{"formula": "cubic Cd3P2 (cadmium phosphide)", "sg": "Pn-3m", "xc": "GGA-PBEsol", "volume per atom [Å³ per atom]": 23.2, "lab value": "volume 22.25 Å³/atom (diffraction)"}
{"formula": "orthorhombic RuPtPdNi", "sg": "Pmmm", "xc": "PET-OMat-S (machine-learned potential)", "B0 [GPa]": 219}
{"formula": "tetragonal YInN2", "sg": "P4/nmm", "case": "-0.75% biaxial strain in the (001) plane", "xc": "GGA-PBE", "remark": "doubtful", "orientationally averaged electronic relative permittivity εr,∞": 10.05}
{"formula": "orthorhombic KCu2NbSe4", "sg": "Ama2", "case": "-1.6% biaxial strain in the (001) plane", "xc": "r²SCAN", "remark": "doubtful", "orientationally averaged effective hole mass (harmonic average) [m_0]": 1.049}
{"formula": "RuNiCu3", "sg": "I4mm", "xc": "GGA-PBEsol", "DOS near EF (about ±0.2 eV) [states/eV per atom]": 1.000}
{"formula": "trigonal RuCo2Si6", "sg": "P-3m1", "xc": "MACE-MPA-0 (machine-learned potential)", "Voigt–Reuss–Hill shear modulus [GPa]": 34.55, "isotropic Young's modulus in the Voigt–Reuss–Hill (VRH) scheme [GPa]": 97.19, "C11 [GPa]": 229.8, "C12 [GPa]": 141.3, "C13 [GPa]": 142.9, "C33 [GPa]": 246.9}
{"formula": "MnO2", "sg": "P42nm", "case": "-1.5% biaxial strain in the (001) plane", "xc": "PBEsol+U", "calculated band gap [eV]": 0.74, "lab value": "unstrained MnO2 (β, P42/mnm): band gap 0.26 eV"}
{"formula": "Li2NbOsO6", "sg": "R-3", "xc": "GGA-PBEsol", "ΔHf [eV atom⁻¹]": -1.99}
{"formula": "trigonal Ta2Ag", "sg": "P-3m1", "xc": "EAM (force field)", "remark": "doubtful: it relaxed to a cell whose proportions differ from the given one's by over 8%", "Voigt–Reuss–Hill shear modulus [GPa]": 49.61, "isotropic Young's modulus in the Voigt–Reuss–Hill (VRH) scheme [GPa]": 135.1, "C11 [GPa]": 240.3, "C12 [GPa]": 122.2, "C13 [GPa]": 111.3, "C33 [GPa]": 296.2}
{"formula": "cubic zirconia", "sg": "Fm-3m", "xc": "PBE0", "calculated direct gap Eg,dir [eV]": 6.210, "lab value": "ZrO2 (monoclinic, P21/c): smallest direct gap 5.3 eV (electron energy loss spectroscopy)"}
{"formula": "Rh2Ni3Al10", "sg": "P4/mmm", "case": "+4.5% biaxial strain in the (001) plane", "xc": "WC", "DOS near EF (about ±0.4 eV) [states/eV per atom]": 0.404}
{"formula": "spinel cobalt rhodite", "case": "at 4 GPa", "xc": "RPBE+U", "largest on-site spin moment [μB]": 2.731, "lab value": "CoRh2O4 (Fd-3m): ordered moment 3.11 μB (for Co, at 4 K, by neutron diffraction, on a powder)"}
{"formula": "hexagonal HfWN2", "sg": "P-6m2", "xc": "PET-OMat-S (machine-learned potential)", "C44 [GPa]": 171.5, "ν (Hill average)": 0.243, "longitudinal sound velocity vl (polycrystalline) [km s⁻¹]": 6.171, "transverse acoustic velocity vT in polycrystalline form [km s⁻¹]": 3.595, "Debye temperature derived from elastic moduli [K]": 533.6}
{"formula": "fluorite-type SiO2", "sg": "Fm-3m", "xc": "PW91", "volume per atom [Å³ per atom]": 8.0, "lab value": "SiO2 (P3121): volume 12.62 Å³/atom (diffraction)"}
{"formula": "A-gadolinium oxide", "case": "-4.5% uniaxial strain along [1-100]", "xc": "r²SCAN", "volume per atom [Å³ per atom]": 14.1, "lab value": "unstrained Gd2O3 (Ia-3): volume 15.70 Å³/atom (diffraction)"}
{"formula": "hexagonal ordered W0.25Mo0.75N", "sg": "P63mc", "case": "at 5 GPa", "xc": "r²SCAN+SOC", "volume per atom [Å³ per atom]": 9.9}
{"formula": "trigonal GaNbCGe", "sg": "P3m1", "xc": "MACE-MPA-0 (machine-learned potential)", "C44 [GPa]": 15.94}
{"formula": "2H-copper indium oxide", "sg": "P63/mmc", "xc": "DFT-LDA", "remark": "doubtful: it includes the strain energy of another functional's geometry", "ΔE relative to P4mm [meV per atom]": -424.2}
{"formula": "CsCl-type RuSi", "sg": "Pm-3m", "xc": "r²SCAN", "remark": "without LO-TO splitting", "highest optical phonon frequency at Γ [cm⁻¹]": 237}
{"formula": "tetragonal AgTlTe2", "sg": "I-4m2", "xc": "GGA-PBEsol", "remark": "doubtful", "DOS near EF (about ±0.2 eV) [states/eV per atom]": 0.357}
{"formula": "tetragonal HfLiGe", "sg": "I4/mmm", "xc": "PET-MAD-S 1.6 (machine-learned potential)", "frequency of the lowest Γ-point optical mode (negative values denote imaginary frequencies) [cm⁻¹]": 88.01}
{"formula": "K4ZnAsP", "sg": "R3m", "xc": "GGA-PBEsol", "volume per atom [Å³ per atom]": 34.5}
{"formula": "hexagonal Cs2ZrPCl", "sg": "P-6m2", "xc": "r²SCAN", "calculated density [g/cm^3]": 3.442, "mean NN distance [Å]": 3.082, "cell length a [Å]": 4.450, "unit-cell parameter c [Å]": 11.91, "average of the 3 shortest interatomic distances from the Zr site [Å]": 2.569}
{"formula": "cubic NiCuAl", "sg": "F-43m", "xc": "GGA-PBEsol", "frequency of the lowest Γ-point optical mode (negative values denote imaginary frequencies) [cm⁻¹]": 204.4}